Computed values

ordered MgGe<sub>0.5</sub>Si<sub>0.5</sub>O<sub>3</sub> in No. 9, +2.4% biaxial strain in the (010) plane
functional: rigid-ion Morse (force field)
cell volume per atom: 11.9 A^3/atom

PbTiO3 in Amm2, +1% biaxial strain in the (001) plane
functional: MACE-MPA-0 (machine-learned potential)
cell volume per atom: 13.3 A^3/atom
experiment: unstrained PbTiO3 (P4mm): volume 12.68 Å³/atom (298 K, diffraction)

titanium(IV) oxide (TiO<sub>2</sub>) in No. 152
functional: GGA-PBEsol
cell volume per atom: 19.7 A^3/atom
experiment: TiO2 (P42/mnm): volume 10.41 Å³/atom (diffraction)

rock salt titanium(IV) carbide in No. 225
functional: r²SCAN
cell volume per atom: 10.2 A^3/atom
experiment: volume 10.13 Å³/atom (diffraction)

HfTi2NiSi4 in Pm, +0.75% biaxial strain in the (100) plane
functional: PET-OMat-S (machine-learned potential)
cell volume per atom: 15.5 A^3/atom

Hf2Zr2NbN5 in R3m
functional: SevenNet-0 (machine-learned potential)
cell volume per atom: 11.8 A^3/atom

PtAgCuAl in No. 47
functional: LDA
cell volume per atom: 13.9 A^3/atom

Cs2SnBr3I3 in R3m
functional: r²SCAN
cell volume per atom: 42.1 A^3/atom